Computed values

| Formula | Symmetry | Case | Method | Average volume per atom [Å³/atom] | measured |
|---|---|---|---|---|---|
| As3GaIn2 | I-4m2 | - | PBE | 27.5 | - |
| MnNi9Pt2 | P4/mmm | - | PBE | 12.0 | - |
| ordered Cd0.5Hg0.5Se | P-4m2 | - | PET-MAD-S 1.6 (machine-learned potential) | 29.3 | - |
| Cr2Tl | I4/mmm | under uniaxial strain of +1% in the [001] direction | r2SCAN | 14.9 | - |
| O1-CoO2 | P-3m1 | - | LDA+U | 9.5 | CoO2 (Cm): volume 10.12 Å³/atom (diffraction) |
| FMg2ScSe3 | P-6m2 | -1.5% isotropic strain within the (0001) plane | WC | 18.0 | - |
| AgCu4NiSn2 | Pm | +1.6% biaxial strain in the (010) plane | MACE-MPA-0 (machine-learned potential) | 15.2 | - |
| SiSn | R-3m | -1% biaxial strain in the (11-20) plane | PET-OMat-S (machine-learned potential) | 27.5 | - |
| GaAl2As3 | Cm | Cm order with 39% unlike pairs | MACE-MPA-0 (machine-learned potential) | 23.5 | - |
| MoSi2-type Ti2Pd | I4/mmm | - | PBE | 16.2 | volume 16.00 Å³/atom (diffraction) |
| O2Ti(B) | C2/m | - | PET-OMAD-S (machine-learned potential) | 11.8 | TiO2 (P42/mnm): volume 10.40 Å³/atom (diffraction) |
| Fe | I4/mmm | - | PBE | 10.8 | Fe (Im-3m): volume 11.70 Å³/atom (8 K, diffraction) |
| MgZnSe2 | P3m1 | +1.5% uniaxial strain along [0001] | PBEsol | 24.4 | - |
| Li4Au3Cu3Ge2 | Cm | +1.2% biaxial strain in the (010) plane | PBE | 17.0 | - |
| Co3GeIrSi3 | R3 | under uniaxial strain of +1% in the [11-20] direction | PBEsol | 11.7 | - |
| NbVO5 | Cm | - | PET-MAD-S 1.6 (machine-learned potential) | 13.1 | - |
| ordered Sn0.0625Si0.4375Ge0.5 | P-4m2 | at a pressure of 4 GPa | LAK | 22.0 | - |
| FeMoPSb | P3m1 | - | MACE-MPA-0 (machine-learned potential) | 15.6 | - |
| S2W | Pa-3 | at a pressure of 3 GPa | vdW-DF | 17.6 | S2W (R3m) at ambient pressure: volume 17.74 Å³/atom (diffraction) |
| AuIn3 | I4/mmm | - | PET-OMat-S (machine-learned potential) | 24.5 | - |
| Ba3ZrTi2O9 | Amm2 | -3% uniaxial strain along [100] | PET-MAD-S 1.6 (machine-learned potential) | 13.4 | - |
| CsHgSe | Cmcm | - | PBEsol | 35.8 | - |
| YGe2NbO8 | I-4 | - | SevenNet-l3i5 (machine-learned potential) | 11.0 | - |
| O3Pb2 | Cmcm | - | PBE+D3 | 15.9 | O3Pb2 (P21/c): volume 15.28 Å³/atom (diffraction) |
| Mn2Ti | P63/mmc | under uniaxial strain of +1.5% in the [1-100] direction | PET-OMAD-S (machine-learned potential) | 12.2 | unstrained Mn2Ti (P63/mmc): volume 13.27 Å³/atom (diffraction) |
| O4TiW | Cmmm | -1.2% isotropic strain within the (001) plane | PBE | 10.9 | - |
| Ba2RuTaO6 | P4/mmm | - | PBE | 13.6 | - |
| HfSTe | R3m | - | r2SCAN | 27.6 | - |
| CHf3N2 | C2/m | C2/m ordering, 39% unlike pairs | PET-OMAD-S (machine-learned potential) | 11.7 | - |
| FeLaSi | P4/nmm | - | PBEsol | 19.2 | - |
| K3TeF | Pm-3m | - | PET-OMat-S (machine-learned potential) | 30.3 | - |
| PY | Fm-3m | - | LDA | 21.4 | volume 22.69 Å³/atom (diffraction) |